compound & symmetry & system & theory & remark & result & measured \\
\hline
In$_{3}$GaPSb$_{3}$ & #38 & - & r2SCAN & - & mean atomic volume 31.1 Å³ per atom & - \\
TiSiC$_{2}$ & #186 & - & r2SCAN & doubtful & conduction-band effective mass 0.58 m_0 & - \\
RhCu & P-6m2 & +1% biaxial strain in the (0001) plane & revPBE & doubtful & net spin moment 0.17 μB per atom & - \\
CoB2GeO6 & R-3 & - & PBE+U & - & maximum local spin moment 2.760 μ_B & - \\
Ga$_{3}$AlAs$_{4}$ & #8 & (010)-plane biaxial strain: -4.5% & LDA & - & lattice constant a 14.11 Å; b 4.125 Å; c 6.561 Å; calculated density 5.263 g/cm3; mean nearest-neighbour distance 2.382 Å; d$_{min}$(Ga–first shell) 2.381 Å & - \\
SrHfI$_{2}$ & #164 & - & LDA & doubtful: it includes the strain energy of another functional's geometry & formation energy per atom -0.81 eV atom⁻¹ & - \\
SnLiKN₂ & No. 115 & biaxially strained by +1% in the (100) plane & GW (G0W0@PBEsol) & - & theoretical bandgap 1.21 eV & - \\
α-SnSe & #62 & - & LDA & doubtful & conduction-band effective mass 0.17 m_0 & - \\
SiGe & #194 & - & GFN1-xTB (tight binding) & - & mean atomic volume 18.6 Å³ per atom & - \\
PbSi$_{5}$C$_{6}$ & #156 & (10-10)-plane biaxial strain: -1.6% & PBEsol & - & energy relative to the unstrained structure 9.307 meV atom⁻¹; average in-plane stress (tensile positive) -8.020 GPa & - \\
RuNi$_{6}$Al & #123 & -0.8% [110] uniaxial strain & PBE & - & mean atomic volume 11.6 Å³ per atom & - \\
beta-InSe & #194 & P63/mmc symmetry prior to optimization & PBE+D3(BJ) & - & mean atomic volume 29.5 Å³ per atom & - \\
RbScHf$_{2}$O$_{6}$ & #38 & - & MACE-MPA-0+D3(BJ) (machine-learned potential) & without LO-TO splitting & maximum zone-center phonon frequency (no LO-TO splitting) 800 cm⁻¹ & - \\
Zr$_{4}$Se$_{3}$S$_{5}$ & #8 & - & PBE+D3(BJ) & - & calculated density 4.606 g/cm3; mean nearest-neighbour distance 2.580 Å; lattice constant a 12.72 Å; b 7.348 Å; c 5.879 Å; conventional unit-cell parameter β 90.36 degrees & - \\
hexagonal NiTe & - & -2% [0001] uniaxial strain & PBEsol & - & density of electronic states g(E) within roughly 0.2 eV on either side of the Fermi level 0.602 states/eV per atom; energy relative to the unstrained structure 3.027 meV atom⁻¹; uniaxial stress (tension positive) -2.708 GPa & - \\
SnSi5C6 & Pm & +1.5% biaxial strain in the (001) plane & GLLB-SC & - & theoretical smallest direct gap 2.264 eV & - \\
SrIn$_{2}$P$_{2}$ & #194 & -1.5% [0001] uniaxial strain & HSE06@PBE & - & theoretical smallest direct gap 0.905 eV & - \\
SrMnOS & #160 & at p = 4 GPa & PBEsol & - & net spin moment 1.25 μB per atom & - \\
Al$_{2}$NiAg & #160 & - & PBEsol & - & basal-plane ρλ 9.877 10⁻¹⁶ Ω m²; ρλ product along [001] 10.76 10⁻¹⁶ Ω m² & - \\
Ba$_{2}$ZrSnO$_{6}$ & #123 & - & PBEsol & - & calculated density 6.691 g/cm3; mean nearest-neighbour distance 2.247 Å; lattice constant a 5.870 Å; c 4.182 Å; average distance from the Ba site to its 4 nearest neighbors 2.935 Å & - \\
LuHg & Pm-3m & on the lattice of LuAu & PBE & - & mean nearest-neighbour distance 3.063 Å; average distance from the Hg site to its 8 nearest neighbors 3.063 Å & - \\
Pb$_{3}$SnTi$_{2}$O$_{9}$ & #99 & (001)-plane biaxial strain: -1.5% & HSE03 & - & theoretical smallest direct gap 3.551 eV & - \\
zircon-type YPO$_{4}$ & - & [100], [001] shear strain component = +2.25% & r2SCAN & without LO-TO splitting & maximum zone-center phonon frequency (no LO-TO splitting) 1058 cm⁻¹ & unstrained YPO4 (I41/amd): highest zone-centre phonon = 1056 cm⁻¹ (295 K, micro-Raman) \\
TiO2 & Fd-3m & +3% biaxial strain in the (001) plane, other dimensions held & PBE & - & mean nearest-neighbour distance 1.856 Å; d$_{min}$(Ti–first shell) 1.856 Å; maximum distance from Ti to its first-shell neighbors 1.856 Å & - \\